- γ-MgAgSb: DFT-PBEsol near-Fermi-level density of states (DOS, window half-width ≈ 0.2 eV) 0.164 states/eV per atom, average Fermi velocity 7.229 10⁵ m/s, shear modulus (VRH average) 22.56 GPa, isotropic Young's modulus in the Voigt–Reuss–Hill (VRH) scheme 60.88 GPa, C11 82.87 GPa, C12 59.56 GPa; vs experiment: MgAgSb (I-4c2): Young's modulus = 55 GPa (polycrystal, nanostructure, indentation)
- WGe (P-6m2): DFT-PBEsol near-Fermi-level density of states (DOS, window half-width ≈ 0.2 eV) 0.297 states/eV per atom, average Fermi velocity 4.934 10⁵ m/s, isotropically averaged Drude plasma energy 3.603 eV, ħω_p,ab 3.011 eV, Drude plasma frequency for light polarized along c 4.562 eV, ρ0λ averaged over transport directions 21.36 10⁻¹⁶ Ω m²
- anti-CdI2-type Ta2C, P = 9 GPa: DFT-PBEsol near-Fermi-level density of states (DOS, window half-width ≈ 0.2 eV) 0.229 states/eV per atom, average Fermi velocity 4.409 10⁵ m/s, isotropically averaged Drude plasma energy 3.682 eV, ħω_p,ab 3.563 eV, ρ0λ averaged over transport directions 22.11 10⁻¹⁶ Ω m², bulk resistivity × MFP, basal plane 23.54 10⁻¹⁶ Ω m²
- AgCu2Ge (Fm-3m): DFT (LDA) near-Fermi-level density of states (DOS, window half-width ≈ 0.2 eV) 0.229 states/eV per atom, average Fermi velocity 10.11 10⁵ m/s
- TaMo2 (I4/mmm): DFT-PBEsol near-Fermi-level density of states (DOS, window half-width ≈ 0.2 eV) 0.419 states/eV per atom, average Fermi velocity 8.095 10⁵ m/s, shear modulus (VRH average) 116.6 GPa, isotropic Young's modulus in the Voigt–Reuss–Hill (VRH) scheme 304.3 GPa, isotropic Poisson ratio (VRH) 0.305, polycrystalline longitudinal sound velocity 5.680 km s⁻¹
- TiWMoC2 (R3m): optB88-vdW near-Fermi-level density of states (DOS, window half-width ≈ 0.2 eV) 0.710 states/eV per atom
- rutile-type IrO2: DFT-PBEsol near-Fermi-level density of states (DOS, window half-width ≈ 0.2 eV) 0.474 states/eV per atom, isotropically averaged Drude plasma energy 3.939 eV, ħω_p,ab 4.252 eV, Drude plasma frequency for light polarized along c 3.225 eV, ρ0λ averaged over transport directions 11.92 10⁻¹⁶ Ω m², bulk resistivity × MFP, basal plane 10.66 10⁻¹⁶ Ω m²
- hcp Zn (P63/mmc), at 15 GPa: DFT (r2SCAN) near-Fermi-level density of states (DOS, window half-width ≈ 0.2 eV) 0.156 states/eV per atom, average Fermi velocity 15.33 10⁵ m/s, isotropically averaged Drude plasma energy 9.670 eV, ħω_p,ab 8.438 eV, Drude plasma frequency for light polarized along c 11.75 eV, ρ0λ averaged over transport directions 8.873 10⁻¹⁶ Ω m²; vs experiment: Zn (P63/mmc) at ambient pressure: plasma energy = 10 eV, plasma energy = 10.01 eV
- C15 ZrV2 (Fd-3m): DFT (r2SCAN) near-Fermi-level density of states (DOS, window half-width ≈ 0.2 eV) 2.053 states/eV per atom
- CoAl (Pm-3m), keeping the RuAl lattice: rev-vdW-DF2 near-Fermi-level density of states (DOS, window half-width ≈ 0.2 eV) 0.598 states/eV per atom, average Fermi velocity 2.660 10⁵ m/s, largest single-site spin moment (m_max) 0.000 Bohr magnetons, isotropically averaged Drude plasma energy 3.669 eV, ρ0λ averaged over transport directions 17.85 10⁻¹⁶ Ω m²
- LiMgAgSn (F-43m): DFT-PBEsol near-Fermi-level density of states (DOS, window half-width ≈ 0.2 eV) 0.186 states/eV per atom, average Fermi velocity 8.835 10⁵ m/s, shear modulus (VRH average) 19.41 GPa, isotropic Young's modulus in the Voigt–Reuss–Hill (VRH) scheme 52.46 GPa, C11 64.35 GPa, C12 56.04 GPa
- HfN (P63/mmc), keeping the NbN lattice: DFT (r2SCAN) near-Fermi-level density of states (DOS, window half-width ≈ 0.2 eV) 0.300 states/eV per atom
- Sr3Al2Si2 (Immm): SCAN near-Fermi-level density of states (DOS, window half-width ≈ 0.2 eV) 0.267 states/eV per atom
- ordered PtGe0.5Si0.5 (P4/mmm), keeping the Ru2GeSi lattice: DFT (r2SCAN) near-Fermi-level density of states (DOS, window half-width ≈ 0.2 eV) 0.256 states/eV per atom, average Fermi velocity 10.71 10⁵ m/s, isotropically averaged Drude plasma energy 7.849 eV, ħω_p,ab 8.118 eV, Drude plasma frequency for light polarized along c 7.282 eV, ρ0λ averaged over transport directions 8.803 10⁻¹⁶ Ω m²
- K (Im-3m), at 2 GPa: DFT-PBEsol near-Fermi-level density of states (DOS, window half-width ≈ 0.2 eV) 0.676 states/eV per atom, average Fermi velocity 8.192 10⁵ m/s, shear modulus (VRH average) 2.35 GPa, isotropic Young's modulus in the Voigt–Reuss–Hill (VRH) scheme 6.54 GPa, C11 11.35 GPa, C12 9.78 GPa; vs experiment: K (Im-3m) at ambient pressure: Young's modulus = 3.5 GPa, C11 = 3.71 GPa (single crystal); K (bcc, Im-3m) at ambient pressure: shear modulus = 1.27 GPa (90 K), C12 = 3.1 GPa (298 K)
- LiTiO2 (I41/amd), keeping the LiInO2 lattice: DFT-PBE near-Fermi-level density of states (DOS, window half-width ≈ 0.2 eV) 0.586 states/eV per atom, spin polarisation of the electronic states near the Fermi level 96.98 %, largest single-site spin moment (m_max) 0.779 Bohr magnetons
- TiTaNb2N4 (P4mm): DFT-PBE near-Fermi-level density of states (DOS, window half-width ≈ 0.2 eV) 0.449 states/eV per atom
- AlB2-type TiB2 (P6/mmm), uniaxially strained by +1.2% along [1-100]: revPBE near-Fermi-level density of states (DOS, window half-width ≈ 0.2 eV) 0.124 states/eV per atom
- ZrAu2 (I4/mmm): DFT-PBEsol near-Fermi-level density of states (DOS, window half-width ≈ 0.2 eV) 0.541 states/eV per atom, average Fermi velocity 2.479 10⁵ m/s, shear modulus (VRH average) 36.28 GPa, isotropic Young's modulus in the Voigt–Reuss–Hill (VRH) scheme 101.5 GPa, C11 179.7 GPa, C12 176.1 GPa
- LaVBN (P4/nmm): DFT (r2SCAN) near-Fermi-level density of states (DOS, window half-width ≈ 0.2 eV) 0.437 states/eV per atom, spin polarisation of the electronic states near the Fermi level -27.70 %, largest single-site spin moment (m_max) 0.792 Bohr magnetons
- LuAuGe (P63mc): DFT-PBE (remark: doubtful) near-Fermi-level density of states (DOS, window half-width ≈ 0.2 eV) 0.146 states/eV per atom
- AlB2-type NbB2, P = 4 GPa: rev-vdW-DF2 near-Fermi-level density of states (DOS, window half-width ≈ 0.2 eV) 0.339 states/eV per atom, average Fermi velocity 8.280 10⁵ m/s
- NaCl-type ScSe: rev-vdW-DF2 near-Fermi-level density of states (DOS, window half-width ≈ 0.2 eV) 0.619 states/eV per atom, average Fermi velocity 6.459 10⁵ m/s
- LaZn (Pm-3m), keeping the YZn lattice: DFT-PBEsol near-Fermi-level density of states (DOS, window half-width ≈ 0.2 eV) 0.875 states/eV per atom, average Fermi velocity 5.327 10⁵ m/s
- A15 V3Si (Pm-3n): LAK near-Fermi-level density of states (DOS, window half-width ≈ 0.2 eV) 1.344 states/eV per atom
- CsCl-type HfRu: DFT-PBE near-Fermi-level density of states (DOS, window half-width ≈ 0.2 eV) 0.231 states/eV per atom, average Fermi velocity 6.844 10⁵ m/s, shear modulus (VRH average) 96.29 GPa, isotropic Young's modulus in the Voigt–Reuss–Hill (VRH) scheme 247.8 GPa, C11 373.0 GPa, C12 104.1 GPa
- NbRuCo2 (P4/mmm): DFT-PBEsol near-Fermi-level density of states (DOS, window half-width ≈ 0.2 eV) 1.022 states/eV per atom, average Fermi velocity 3.354 10⁵ m/s, shear modulus (VRH average) 136.7 GPa, isotropic Young's modulus in the Voigt–Reuss–Hill (VRH) scheme 351.3 GPa, C11 388.9 GPa, C12 238.5 GPa
- TiSe (P-6m2): DFT (r2SCAN) (remark: doubtful) near-Fermi-level density of states (DOS, window half-width ≈ 0.2 eV) 0.194 states/eV per atom
- B2 RuAl, P = 3 GPa: MS2 near-Fermi-level density of states (DOS, window half-width ≈ 0.2 eV) 0.757 states/eV per atom, average Fermi velocity 5.728 10⁵ m/s
- body-centered cubic Na, shear strain of +2.25% between the [110] and [001] directions: DFT-PBE near-Fermi-level density of states (DOS, window half-width ≈ 0.2 eV) 0.458 states/eV per atom, average Fermi velocity 10.73 10⁵ m/s, isotropically averaged Drude plasma energy 6.052 eV, ρ0λ averaged over transport directions 13.92 10⁻¹⁶ Ω m², strain energy 0.209 meV atom⁻¹, shear stress τ 0.109 GPa; vs experiment: unstrained Na (Im-3m): plasma energy = 5.7 eV (Drude fit to optical data)
- D022 VAl3, uniaxially strained by +1.5% along [110]: DFT-PBEsol (remark: doubtful) near-Fermi-level density of states (DOS, window half-width ≈ 0.2 eV) 0.209 states/eV per atom
- hcp Y (P63/mmc), biaxial ε∥ = -1.5%, (11-20) plane: PBEsol+SOC near-Fermi-level density of states (DOS, window half-width ≈ 0.2 eV) 1.895 states/eV per atom, average Fermi velocity 2.675 10⁵ m/s